ordered Ga0.25Al0.75N (P-4m2), biaxially strained by -2.4% in the (110) plane / TASK / CBM effective mass 0.36 m0
Mg2Ni2Sn (P4/mbm) / SevenNet-0 (machine-learned potential) / ΔE_f -0.20 eV per atom
beta-quartz GeO2 (P6_222) / GW (G0W0@PBE) / theoretical E_g^dir 5.844 eV [lab value: GeO2 (rutile, P42/mnm): band gap = 4.68 eV (10 K, optical absorption)]
V3Mn3Ga2N2 (P-4m2) / DFT (PBE) / theoretical VBM–CBM gap 0.00 eV
Na3BN2 (P2_1/c) / rev-vdW-DF2 / hole effective mass (harmonic mean over directions) 3.140 m0
WC2 (P6_222) / DFT (PBEsol) / calculated density 13.18 g/cm^3 / mean distance to the closest neighbouring atom 2.148 angstrom / unit cell dimension a 4.076 angstrom / lattice constant c 5.462 angstrom / ⟨d_NN⟩ (C site, 10-fold coordination) 2.276 angstrom
Ba2AsVO6 (Pm), fixed Ba2SbVO6 cell / r2SCAN meta-GGA / theoretical VBM–CBM gap 0.00 eV
Ga2InP3 (P3m1), -2.25% biaxial strain in the (0001) plane / GLLB-SC / hole effective mass (harmonic mean over directions) 0.268 m0
ordered Sn0.125Si0.875C (P3m1) / SevenNet-l3i5 (machine-learned potential) / atomic volume 11.2 Å3/atom
GaB5N3P3 (P3m1), P = 1.5 GPa / DFT-LDA / atomic volume 9.4 Å3/atom
YScAuGa (P-43m), +1.6% biaxial strain in the (001) plane / PET-OMAD-S (machine-learned potential) / elastic strain energy 2.477 meV/atom / avg. in-plane stress (+ = tension) 1.236 GPa
In6GaBN8 (P-42m) / GFN1-xTB (tight binding) / atomic volume 15.0 Å3/atom
ScCuO2 (P3m1) / HSE06 hybrid DFT / theoretical VBM–CBM gap 2.95 eV [lab value: ScCuO2 (phase not stated): band gap = 3.5 eV]
YSi2TaO8 (I-4m2) / r2SCAN+D3(BJ)-ATM / hole effective mass (harmonic mean over directions) 2.481 m0
CeYCo6B4 (P6/mmm), (0001) biaxial strain, ε_∥ = +3%, ε_⊥ = 0 / r2SCAN meta-GGA / DOS within ~0.4 eV of E_F 0.619 states/eV per atom / avg. in-plane stress (+ = tension) 13.35 GPa
Cd2HgS3 (Imm2) / DFT (PBE) / calculated density 5.469 g/cm^3 / mean distance to the closest neighbouring atom 2.574 angstrom / unit cell dimension a 4.216 angstrom / length of lattice vector b 12.63 angstrom / lattice constant c 5.949 angstrom / ⟨d_NN⟩ (S site, 4-fold coordination) 2.579 angstrom